First-principles data

With r2SCAN+rVV10, we obtain for Be2MgSe3 (Cc, No. 9) a mean atomic volume of 20 A^3/atom.

Calculations on InZnPSe (R3m, No. 160) with r2SCAN+rVV10 yield a mean atomic volume of 24 A^3/atom.

With r2SCAN+rVV10, we obtain for HgBiCs2I6 (Fm-3m, No. 225) a mean atomic volume of 46 A^3/atom.

With r²SCAN, we obtain for Ti3GeO8 (P2/m) a mean atomic volume of 10 A^3/atom.

Calculations on La2MgTiO6 (P21/c) with HSE yield a mean atomic volume of 12 A^3/atom. In the lab, it shows a volume of 12.10 Å³/atom (diffraction).

Calculations on HfAs (P6_3/mmc, No. 194) with r2SCAN+rVV10 yield a mean atomic volume of 20 A^3/atom.

With r²SCAN, we obtain for In2Zn3Te6 (C2, No. 5) a mean atomic volume of 32 A^3/atom.

With r²SCAN, we obtain for Th3SmN4 (Pm-3m, No. 221) a mean atomic volume of 17 A^3/atom.